With PBE, we obtain for MnSe (P63mc) a volume per atom of 25 Å³/atom. Experiment gives it a volume of 24.70 Å³/atom (diffraction).

With r2SCAN, we obtain for MoNaF4 (C2/c, monoclinic) a computed E_g of 2.1 eV.

With HSE06, we obtain for CsGeIO6 (P312, trigonal) a computed E_g of 4.6 eV.

Calculations on Co2TaB3 (P6/mmm, hexagonal) with r2SCAN yield a computed E_g of 0.0 eV.

With HSE06, we obtain for cubic CdO2 (Pa-3) a computed minimum direct band gap of 3.25 eV.

Calculations on In4Co2Sc5 (Pbam, orthorhombic) with r2SCAN yield a ΔE_f of -0.5 eV/atom.

Calculations on RuPdF7 (P21/m, monoclinic) with r²SCAN+rVV10 yield a net magnetic moment μ of 0.0 μB per atom.

Calculations on TaCuK2Se4 (Fddd, orthorhombic) with HSE06 yield a computed minimum direct band gap of 2.96 eV.

Calculations on Rb2BaMo2O8 (R-3m) with r²SCAN+rVV10 yield a mass density of 4.54 g/cm³, an energy relative to the most stable decomposition products of -10 meV per atom and an energy of cohesion of 5.51 eV/atom.

Calculations on La2B3C5 (Amm2, orthorhombic) with PBE yield a net magnetic moment μ of 0.0 μB per atom.

With HSE06, we obtain for pyrite FeS2 (Pa-3, cubic) a computed E_g of 2.2 eV.

Calculations on Ca(OH)2·H2O (Cmc21) with r²SCAN+D3 yield a computed E_g of 5.2 eV.

With HSE06, we obtain for Li4BaBi2 (R-3m) a ΔE_f of -0.8 eV/atom.

With r2SCAN, we obtain for Rb2CrHfO4 (P2/m) a net magnetic moment μ of 0.0 μB per atom.

With r2SCAN, we obtain for AgNaAs2S4 (P1, triclinic) a mass density of 3.84 g/cm³ and an energy of cohesion of 3.10 eV/atom.

Calculations on AcAlCl6 (P-4) with r²SCAN+rVV10 yield a ΔE_f of -2.3 eV/atom.